Calculated properties

formula & symmetry & theory & volume [Å³ per atom] & expt. \\
\hline
NaPZn & P6$_{3}$/mmc & r2SCAN+rVV10 & 19.5 & - \\
KNiO & I4/mmm & r²SCAN & 19.2 & - \\
Cs2KFe2S4 & C2/m & r²SCAN & 30.3 & - \\
As$_{3}$Ca$_{2}$Mn$_{2}$Pd & P6$_{3}$/mmc & r²SCAN & 21.5 & - \\
Al$_{3}$SbSe$_{4}$ & C2/m & r2SCAN+rVV10 & 28.6 & - \\
CN$_{2}$Ta$_{2}$ & R-3m & r2SCAN+rVV10 & 12.5 & - \\
NiZr3Te6 & P-1 & r²SCAN & 28.2 & - \\
Br$_{6}$NaScTl$_{2}$ & Fm-3m & r2SCAN+rVV10 & 31.2 & - \\
Mg$_{2}$N$_{3}$Sb & Cm & r²SCAN & 13.8 & - \\
Eu2ZnH4Cl2 & P3 & r²SCAN & 17.5 & - \\
HfN$_{2}$Zn & Pna2$_{1}$ & r²SCAN & 13.4 & - \\
F$_{12}$P$_{2}$Pb & P-4m2 & r2SCAN+rVV10 & 14.0 & - \\
TiNi4Si & Cmmm & r²SCAN & 11.9 & - \\
Co$_{3}$Ni$_{5}$O$_{10}$ & Cm & r2SCAN+U & 9.8 & - \\
Mn$_{2}$O$_{6}$OsRa & P1 & r²SCAN & 15.2 & - \\
CaTa2O6 & P2/c & r²SCAN & 13.0 & CaTa2O6 (Pnma): volume = 12.41 Å³/atom (diffraction) \\
Co$_{2}$CuPdPt$_{4}$ & P4mm & r²SCAN & 13.8 & - \\
AgRh$_{3}$Zn$_{4}$ & Im-3m & r²SCAN & 13.7 & - \\
AlAuHf & P6$_{3}$mc & r²SCAN & 18.4 & - \\
AgScSe$_{2}$ & R-3m & r2SCAN+rVV10 & 21.7 & - \\
Li4Pt3O8 & R-3m & r²SCAN & 10.6 & - \\
GeSrTc & P4/nmm & r²SCAN & 25.1 & - \\
Ca$_{3}$HgO$_{6}$Pb & R-3c & r²SCAN & 14.2 & - \\
Tm$_{2}$SiI$_{2}$ & #166 & optB86b-vdW & 30.8 & - \\